formula & space group & system & method & remark & total magnetic moment per atom [μ_B/atom] & experimental value \\
\hline
Pb2BiVO6 & P4/mmm & - & r2SCAN & not the ground state & 0.11 & - \\
Na2V2CrO7 & P-421m & - & r2SCAN & - & 0.33 & - \\
K2NiO2 & I4/mmm & under biaxial strain of -3% in the (001) plane, other dimensions fixed & PBE+U & - & 0.40 & - \\
HfZr2CrN4 & C2/m & - & PBEsol & - & 0.12 & - \\
KMn2Nb3O10 & P4/mmm & - & PBE+U & - & 0.62 & - \\
CoNiAl2 & P4/mmm & applied [100]–[001] shear of +4.5% & PBE & - & 0.14 & - \\
Fe3CoB4 & Pm & [001] axis strained by +2%, remaining dimensions unchanged & PBEsol & - & 0.42 & - \\
RbCr3P5O19 & Cm & - & r2SCAN & - & 0.21 & - \\
Sr2HfRuO6 & C2/m & +4.5% equibiaxial strain in (001) & vdW-DF-cx & - & 0.20 & - \\
RuCoNi & P21/m & +0.5% equibiaxial strain in (100) & PBEsol & - & 0.49 & - \\
MnCoB2 & Pmn21 & uniaxial strain ε = +1% along [100] & PBEsol & - & 0.47 & unstrained Co0.5Mn0.5B (alloy, Pnma): saturation moment per atom = 0.4245 μB (VSM) \\
Fe6GaAs & P-6m2 & spins alternating (0001) planes & PBE & - & 0.01 & - \\
Nb2WCrN4 & Amm2 & - & optB88-vdW & - & 0.17 & - \\
WVS3Se & P3m1 & [11-20] axis strained by +3%, remaining dimensions unchanged & HSE03 & - & 0.17 & - \\
Co2SiGe & P4/mmm & uniaxial strain ε = -2% along [110] & PBEsol & - & 0.27 & - \\
B1 neodymium monoselenide & - & - & LDA & - & 1.90 & - \\
Ba4AlFeNb2O12 & Amm2 & uniaxial strain ε = +3% along [010] & r2SCAN & - & 0.25 & - \\
Fe2Co3Pt3 & Fmmm & - & r2SCAN & - & 1.66 & - \\
TiCoBi & F-43m & in the ZrCoBi lattice & r2SCANh & - & 0.00 & - \\
MnZnSi2O6 & C2/c & - & PBE+U & - & 0.00 & - \\
ErNi2Si2 & I4/mmm & -1.5% equibiaxial strain in (100) & PBEsol & - & 0.52 & - \\
Mn6RuPtN2 & P4/mmm & under biaxial strain of +2% in the (110) plane, other dimensions fixed & PBE & doubtful & 1.24 & - \\
CoCu3Sn4 & P3m1 & in the CoCu3In4 lattice & PBEsol & - & 0.10 & - \\
PbCaFe2O6 & P4/mmm & - & LAK & - & 0.80 & - \\
TlCrS2 & R3m & - & PBE & - & 0.70 & TlCrS2 (phase not stated): saturation moment per atom = 0.497 μB (powder, 3 K) \\
Mn2CoNi & Pmmm & +2.4% equibiaxial strain in (010) & PBE & - & 0.17 & - \\
La2FeAlO6 & P4/mmm & - & SCAN & - & 0.45 & - \\
BaCuF4 & Cmc21 & -1.5% equibiaxial strain in (001) & PBE & - & 0.17 & - \\
Co2FeAl & Fm-3m & on the lattice of Co2FeSi & r2SCAN & - & 1.25 & unstrained Co2FeAl (Fm-3m): saturation moment per atom = 1.38 μB (at 4.2 or 5 K) \\
CdMn5Te6 & C2/m & - & LDA & - & 1.59 & - \\
CsK2Fe2O4 & Cmcm & - & PBE+U & - & 0.78 & - \\
IrCo3 & Cmc21 & -0.8% equibiaxial strain in (001) & PBE & - & 1.30 & - \\